{"compound": "TaO", "space_group": "R-3m", "system": "at 16 GPa", "expt.": "TaO (Fm-3m) at ambient pressure: volume 10.50 Å³/atom (diffraction)", "method": "HISS", "volume [Å³/atom]": 10}
{"compound": "rhombohedral Sb2Te3", "space_group": "R-3m", "expt.": "volume 31.24 Å³/atom (diffraction)", "method": "rVV10", "volume [Å³/atom]": 34}
{"compound": "CuPd3", "space_group": "Pmm2", "method": "EAM (force field)", "volume [Å³/atom]": 14}
{"compound": "Na2HgBrCl3", "space_group": "Amm2", "method": "PET-OMAD-S+D3(BJ) (machine-learned potential)", "volume [Å³/atom]": 24}
{"compound": "Ba2P", "space_group": "I4/mmm", "method": "rMS-RPBEl", "volume [Å³/atom]": 37}
{"compound": "HgZnMg4O6", "space_group": "C2/m", "method": "r²SCAN+D3(BJ)-ATM", "volume [Å³/atom]": 10}
{"compound": "Ga2MgSe4", "space_group": "P-42m", "method": "SOGGA", "volume [Å³/atom]": 25}
{"compound": "SnInZnMg", "space_group": "P3m1", "method": "optB86b-vdW", "volume [Å³/atom]": 24}
{"compound": "Sc2SeO", "space_group": "R-3m", "method": "HISS", "volume [Å³/atom]": 15}
{"compound": "ordered Sn0.25Ge0.125Si0.625", "space_group": "P3m1", "system": "(0001)-plane biaxial strain: -1.6%", "method": "HISS+SOC", "volume [Å³/atom]": 23}
{"compound": "Al4AuMg", "space_group": "C2/m", "method": "MACE-MPA-0 (machine-learned potential)", "volume [Å³/atom]": 17}
{"compound": "Ga9Mo2Ti", "space_group": "Fmmm", "method": "r²SCAN+rVV10", "volume [Å³/atom]": 15}
{"compound": "B1 AlN", "system": "(001)-plane biaxial strain: +2.4%", "expt.": "unstrained AlN (P63mc): volume 10.43 Å³/atom (diffraction)", "method": "WC", "volume [Å³/atom]": 9}
{"compound": "Rh6BaSi4", "space_group": "P-6m2", "method": "BLYP", "volume [Å³/atom]": 16}
{"compound": "Ag2RuBr6", "space_group": "Fm-3m", "method": "DFT-PBEsol", "remark": "not the ground state", "volume [Å³/atom]": 26}
{"compound": "WC-type HfS", "system": "(11-20)-plane biaxial strain: -1.2%", "method": "mBEEF", "volume [Å³/atom]": 16}
{"compound": "Mn3Nb2Ge", "space_group": "R-3m", "method": "MACE-MPA-0 (machine-learned potential)", "volume [Å³/atom]": 14}
{"compound": "MoWNbTa", "space_group": "I4/mmm", "system": "(001)-plane biaxial strain: -1%", "method": "r²SCAN+SOC", "volume [Å³/atom]": 17}
{"compound": "CdRb2O2", "space_group": "Ibam", "method": "DFT-r2SCAN", "volume [Å³/atom]": 21}
{"compound": "PtS", "space_group": "P4_2/mmc", "expt.": "volume 18.36 Å³/atom (diffraction)", "method": "GFN1-xTB (tight binding)", "remark": "doubtful: it relaxed to a cell whose proportions differ from the given one's by over 8%", "volume [Å³/atom]": 19}
{"compound": "CuPd2Fe", "space_group": "P4/mmm", "method": "EAM (force field)", "volume [Å³/atom]": 13}
{"compound": "ZnZr2N", "space_group": "R-3m", "method": "DFT-PBEsol", "volume [Å³/atom]": 16}
{"compound": "MoP", "space_group": "Cmcm", "expt.": "MoP (P-6m2): volume 14.35 Å³/atom (diffraction)", "method": "DFT-HSE06", "volume [Å³/atom]": 14}
{"compound": "Sb4AlNAs4", "space_group": "I-4", "method": "DFT-HSE06", "volume [Å³/atom]": 24}
{"compound": "InAlS2", "space_group": "C2", "method": "DFT-r2SCAN", "remark": "doubtful: this method may have relaxed the cell to another structure than the given one", "volume [Å³/atom]": 26}
{"compound": "SnKBr3", "space_group": "R3c", "method": "DFT-PBEsol", "volume [Å³/atom]": 36}
{"compound": "TeSeO6", "space_group": "R-3", "system": "-1.2% strain applied along the [0001] axis", "method": "PET-OMAD-S+D3(BJ) (machine-learned potential)", "volume [Å³/atom]": 11}
{"compound": "ordered MgS0.6Se0.4", "space_group": "Cm", "system": "(001)-plane biaxial strain: +2.4%", "method": "DFT-r2SCAN", "volume [Å³/atom]": 24}
{"compound": "Sn2PtFeNb2", "space_group": "I-42d", "system": "(100)-plane biaxial strain: -1.5%", "method": "DFT-HSE06", "volume [Å³/atom]": 18}
{"compound": "SnCs2Sb2", "space_group": "Ibam", "method": "DFT-HSE06", "volume [Å³/atom]": 48}
{"compound": "Nb2Si", "space_group": "I4/mcm", "method": "DFT-HSE06", "volume [Å³/atom]": 16}
{"compound": "Mg2LaS3", "space_group": "P-3m1", "method": "DFT-PBEsol", "volume [Å³/atom]": 20}